Simulation summary

OFR2 predicts that skutterudite RhSb3 has an a-axis lattice constant of 9.252 angstrom. In the lab, RhSb3 (Im-3) shows a = 9.232 Å (CoAs3 type). PBE0 gives CaFe2O4-type SrIn2O4 an a-axis lattice constant of 9.840 angstrom, a lattice constant b of 3.268 angstrom and a unit-cell edge length c of 11.509 angstrom. As measured, it has a = 9.809, b = 3.265, c = 11.449 Å (diffraction, on the paper's own axes). AM05 gives Cd1 Cu1 O6 Se2 (space group P21/c, no. 14) an a-axis lattice constant of 7.272 angstrom, a lattice constant b of 11.673 angstrom, a unit-cell edge length c of 7.316 angstrom and an angle between the a and c axes of 95.68 degrees. vdW-DF2 predicts that beta-Ga2Se3 (space group Cc, no. 9) has an a-axis lattice constant of 6.983 angstrom, a lattice constant b of 12.250 angstrom, a unit-cell edge length c of 6.970 angstrom and an angle between the a and c axes of 108.77 degrees. Measurements on it find a = 6.66 Å (diffraction structure determination, on the paper's own axes). r2SCAN-L gives C15 HfMo2 an a-axis lattice constant of 7.563 angstrom. Experimentally, it has a = 7.56 Å (C15 Cu2Mg type). vdW-DF2 gives zircon-type EuVO4 an a-axis lattice constant of 7.423 angstrom and a unit-cell edge length c of 6.563 angstrom. Measurements on it find a = 7.236, c = 6.366 Å (powder XRD at ambient conditions). rVV10 gives Ba5 In4 S7 Te4 (space group Imm2, no. 44) an a-axis lattice constant of 4.431 angstrom, a lattice constant b of 39.498 angstrom and a unit-cell edge length c of 7.433 angstrom. In the lab, it shows a = 4.376, b = 39.11, c = 7.345 Å (293 K, diffraction, on the paper's own axes). PBE+D3 gives Na2 O3 S1 (space group P-3, no. 147) an a-axis lattice constant of 5.470 angstrom and a unit-cell edge length c of 6.048 angstrom. Experimentally, it has a = 5.459, c = 6.165 Å. optB88-vdW predicts that Ce1 Cl1 Mo1 O4 (space group Pc, no. 7) has an a-axis lattice constant of 9.618 angstrom, a lattice constant b of 5.863 angstrom, a unit-cell edge length c of 7.743 angstrom and an angle between the a and c axes of 90.06 degrees. hybrid DFT (HSE06) predicts that As1 Se2 Tl1 (space group P21/c, no. 14) (remark: it relaxed far from the starting structure) has an a-axis lattice constant of 6.470 angstrom, a lattice constant b of 24.206 angstrom, a unit-cell edge length c of 12.978 angstrom and an angle between the a and c axes of 103.76 degrees. revPBE predicts that Ba2 O8 V2 Zn1 (space group P21/c, no. 14) has an a-axis lattice constant of 8.316 angstrom, a lattice constant b of 16.622 angstrom, a unit-cell edge length c of 6.204 angstrom and an angle between the a and c axes of 90.08 degrees. DFT (PBE) predicts that Mn1 Ni1 (space group P4/mmm, no. 123) has an a-axis lattice constant of 2.555 angstrom and a unit-cell edge length c of 3.583 angstrom. As measured, it has a = 2.6, c = 3.55 Å (L1_0, small primitive tetragonal cell).